{"formula": "Mg₆Si₂NF", "sg": "Fm-3m", "case": "+1.6% (111) biaxial strain", "xc": "PET-MAD-S 1.6 (machine-learned potential)", "energy relative to the unstrained cell [meV/atom]": 3.679, "mean in-plane stress, positive in tension [GPa]": 2.362}
{"formula": "MgCdCo₂O₄", "sg": "Cmmm", "xc": "vdW-DF-cx", "density of states within about 0.2 eV of the Fermi level [states/eV per atom]": 1.135, "spin polarisation near the Fermi level [%]": -76.65, "largest spin moment on one atom [μB]": 2.488}
{"formula": "BaRu₂SbP", "sg": "I4mm", "case": "lattice parameters set to BaRu₂AsP values", "xc": "DFT (r2SCAN)", "elastic constant C33 [GPa]": 99.03, "elastic constant C44 [GPa]": 51.49, "Poisson's ratio (Hill average)": 0.303, "longitudinal speed of sound in a polycrystal [km/s]": 4.692, "transverse speed of sound in a polycrystal [km/s]": 2.492, "elastic Debye temperature [K]": 302.0}
{"formula": "Hf₄CrC₂Te", "sg": "P-6m2", "xc": "PBEsol+SOC", "calculated band gap [eV]": 0.00}
{"formula": "Ti₃Mo₁₃", "sg": "Amm2", "xc": "EAM (force field)", "bulk modulus [GPa]": 228}
{"formula": "Ta₆W₅Ru", "sg": "Immm", "xc": "DFT (PBEsol)", "formation energy [eV/atom]": -0.17}
{"formula": "CH₃Br", "sg": "Cmc2₁", "xc": "PBEsol+D3(BJ)", "remark": "without LO-TO splitting", "highest zone-center phonon [cm-1]": 3071}
{"formula": "Ta₃In₂S₆", "sg": "R32", "xc": "DFT (r2SCAN)", "remark": "doubtful: this method may have relaxed the cell to another structure than the given one", "formation energy [eV/atom]": -1.09}
{"formula": "K2CaTiSe4", "sg": "P2/m", "xc": "DFT (r2SCAN)", "volume [Å³/atom]": 26.9}
{"formula": "Zr₄AlN₅", "sg": "R-3m", "xc": "DFT (PBEsol)", "formation energy [eV/atom]": -1.76}
{"formula": "cubic PbVO₃", "sg": "Pm-3m", "xc": "r2SCAN+rVV10", "magnetic moment [μB/atom]": 0.20}
{"formula": "KRbCd₂Sb₂Cl₁₂", "sg": "C2", "xc": "hybrid DFT (HSE06)", "calculated band gap [eV]": 4.34}
{"formula": "BiTe₂Br₄", "sg": "P-1", "xc": "r2SCAN+D3(BJ)", "volume [Å³/atom]": 36.3}
{"formula": "SmScSi", "sg": "I4/mmm", "case": "-2.4% (100) biaxial strain", "xc": "DFT (PBEsol)", "lattice constant c [Å]": 15.30, "density [g/cm³]": 5.414, "mean distance to the nearest neighbour [Å]": 2.893, "shortest distance from Sm to its first shell of neighbours [Å]": 3.066, "longest distance from Sm to its first shell of neighbours [Å]": 3.728, "strain normal to the (100) plane [%]": 2.054, "observed": "unstrained SmScSi (I4/mmm): a = 4.255, c = 15.56 Å (diffraction)"}
{"formula": "Ag₃GeS₄", "sg": "Pmn2₁", "case": "uniaxial strain ε = +2% along [001]", "xc": "DFT (PBEsol)", "reflectance at 589 nm [%]": 19.62, "refractive index at 589 nm": 2.531, "extinction coefficient at 589 nm": 0.357, "refractive index at 193 nm": 2.206, "extinction coefficient at 193 nm": 1.568}
{"formula": "Au₄In₃Sn₃", "sg": "P2/c", "xc": "N12", "calculated band gap [eV]": 0.00}
{"formula": "TaTi₂", "sg": "Fd-3m", "xc": "MS-B86bl", "density of states within about 0.2 eV of the Fermi level [states/eV per atom]": 1.500, "spin polarisation near the Fermi level [%]": -4.93, "largest spin moment on one atom [μB]": 0.707}
{"formula": "Ag5Al4", "sg": "P-1", "case": "+0.75% uniaxial strain along [001]", "xc": "DFT (PBEsol)", "volume [Å³/atom]": 16.2}
{"formula": "Ni₉Cd₃CN₂", "sg": "P-3m1", "xc": "SevenNet-0 (machine-learned potential)", "remark": "without LO-TO splitting", "highest zone-center phonon [cm-1]": 650}
{"formula": "ordered CdS₀.₇₅Se₀.₂₅", "sg": "P3m1", "xc": "hybrid DFT (HSE06)", "calculated smallest direct gap [eV]": 1.521}
{"formula": "MnGa₂S₄", "sg": "P-3m1", "xc": "rVV10", "remark": "not the ground state", "bulk modulus [GPa]": 41}
{"formula": "BaNdPt₄", "sg": "F-43m", "xc": "optPBE-vdW", "formation energy [eV/atom]": -0.92}
{"formula": "CsNbCl₆", "sg": "R-3m", "xc": "DFT (PBEsol)", "lowest optical phonon at the zone centre (negative if imaginary) [cm⁻¹]": -28.06}
{"formula": "FeIn4", "sg": "Im-3m", "xc": "TPSS", "spin polarisation near the Fermi level [%]": 56.99, "largest spin moment on one atom [μB]": 1.907}
{"formula": "Mo₃Co₄Ni₅", "sg": "P4/mmm", "case": "-2.25% uniaxial deformation along [110], cell otherwise fixed", "xc": "DFT (LDA)", "calculated band gap [eV]": 0.00}
{"formula": "InAlPSb", "sg": "P2₁/m", "case": "+2% (001) biaxial strain", "xc": "TPSS", "calculated band gap [eV]": 0.00}
{"formula": "LaVSe₄", "sg": "I4₁/a", "xc": "AM05", "hole mass (harmonic mean over directions) [m_e]": 1.005}
{"formula": "GaB₄As₃PSb", "sg": "P1", "case": "at 3 GPa", "xc": "r2SCAN0", "calculated band gap [eV]": 2.26}
{"formula": "wurtzite CdO", "sg": "P63mc", "case": "+1% uniaxial strain along [11-20]", "xc": "DFT (LDA)", "volume [Å³/atom]": 15.4, "observed": "unstrained CdO (Fm-3m): volume = 12.95 Å³/atom (diffraction)"}
{"formula": "Sb₃Te₄", "sg": "P6₃/m", "xc": "DFT (PBEsol)", "volume [Å³/atom]": 31.6}
{"formula": "V₅Ru₃", "sg": "P4/mmm", "case": "+0.75% (001) biaxial strain", "xc": "DFT (r2SCAN)", "density of states within about 0.2 eV of the Fermi level [states/eV per atom]": 1.057, "energy relative to the unstrained cell [meV/atom]": 2.032, "mean in-plane stress, positive in tension [GPa]": 3.356}
{"formula": "Ag₄Pt₄Bi", "sg": "I4/mmm", "xc": "PET-OMat-S (machine-learned potential)", "remark": "without LO-TO splitting", "highest zone-center phonon [cm-1]": 154}